Calculated properties

Pb₃Sn₂SeTe₄ (space group #139) by LDA → volume 30 A^3/atom
Y₆Sn₃N₂ (space group #139) by GGA-PBEsol → volume 24 A^3/atom
BaSeAs₂O₈ (space group #12) by SevenNet-0 (machine-learned potential) → volume 16 A^3/atom
Cu3AgSn2S4Se2 (space group P1) by PET-OMAD-S (machine-learned potential) → volume 21 A^3/atom
La₄AuAg₂Ga (space group #166) by r²SCAN → volume 27 A^3/atom
LaYCu₂Hf₄N₈ (space group #38) by r²SCAN → volume 12 A^3/atom
CdHg3S3Se (space group Amm2) by GGA-PBEsol → volume 26 A^3/atom
Ta₄Nb₄Co (space group #139) by HSE → volume 17 A^3/atom
ordered CdSe₀.₅Te₀.₅ (space group #31) by PET-MAD-S 1.6 (machine-learned potential) → volume 32 A^3/atom
La₂Y₃SbO₈I₂ (space group #107) by HSE → volume 19 A^3/atom
Zr₃Pd₂Al (space group #123) by PET-MAD-S 1.6 (machine-learned potential) (remark: doubtful: it relaxed to a cell whose proportions differ from the given one's by over 8%) → volume 19 A^3/atom
FeCo10Ni (space group Pmm2) by GGA-PBEsol → volume 10 A^3/atom
NbSn₂ (space group #139) by r2SCAN+D3(BJ)-ATM → volume 20 A^3/atom [experiment: NbSn2 (Fddd): volume = 22.12 Å³/atom (diffraction)]
Y3PtAg2 (space group P4/mmm) by MACE-MPA-0 (machine-learned potential) → volume 23 A^3/atom
Ca2B2SiO7 (space group P-421m) by MACE-MPA-0 (machine-learned potential) → volume 10 A^3/atom [experiment: volume = 10.19 Å³/atom (diffraction)]
ordered Zr₀.₂₅Ti₀.₇₅O₂ (space group #8) by r²SCAN → volume 13 A^3/atom